PbSiP2 (I-42d, no. 122) by DFT (PBEsol) (remark: doubtful: the gap is so narrow that the bands may be crossed or inverted) → theoretical min. direct gap 0.276 eV
ZnTe (P63mc, no. 186), +1% biaxial strain in the (0001) plane by AM05 → volume 28.6 Å³/atom [measured: unstrained ZnTe (F-43m): volume = 28.22 Å³/atom (diffraction)]
Ni5Mn3 (I4/mmm, no. 139) by MACE-MPA-0 (machine-learned potential) (remark: without LO-TO splitting) → highest Γ-point phonon frequency 251 cm^-1
Sc2SSe2 (Immm) by PET-OMat-S (machine-learned potential) → bulk modulus K 54 GPa
Lu3YO6 (R-3, no. 148) by DFT (r2SCAN) → electron effective mass m* 0.43 m_0
BaSr2CaHf2Ti2O12 (R3m) by hybrid DFT (HSE06) → theoretical min. direct gap 4.054 eV
NaReF6 (R-3m) by DFT (PBEsol) → density 4.844 g/cm3, mean nearest-neighbour distance 1.987 Å, lattice parameter along the a axis 7.255 Å, c lattice constant 7.291 Å, average distance from the Na site to its 12 nearest neighbors 2.811 Å
Ag3VTe4 (P-43m, no. 215) by PET-OMAD-S (machine-learned potential) → bulk modulus K 14 GPa
Rb2Al2BiAsH2 (Pm, no. 6), -1.6% uniaxial strain along [010] by DFT (r2SCAN) (remark: doubtful) → hole effective mass (harmonic mean over directions) 0.282 m_0
ScTlS2 (R-3m, no. 166) by hybrid DFT (HSE06) (remark: without LO-TO splitting) → highest Γ-point phonon frequency 316 cm^-1
ScCdIn2 (P4/mmm) by DFT (r2SCAN) → theoretical E_gap 0.00 eV
LaHfPO6 (P312, no. 149), on the lattice of LaHfSbO6 by hybrid DFT (HSE06) → electron effective mass m* 0.55 m_0
Rb2FeBr5 (I4mm, no. 107) by DFT (PBEsol) (remark: not the ground state; doubtful: the gap is so narrow that the bands may be inverted) → hole effective mass (harmonic mean over directions) 2.288 m_0
BaCaNH (P63mc, no. 186), +2.4% uniaxial strain along [0001], other dimensions held by hybrid DFT (HSE06) (remark: doubtful: two programs disagree under PBEsol) → electron effective mass m* 2.49 m_0
C5H4O3 (P21/c, no. 14) by r2SCAN+D3(BJ) → theoretical E_gap 3.77 eV
IrPt5 (C2/m), at 12 GPa by DFT (r2SCAN) → volume 14.5 Å³/atom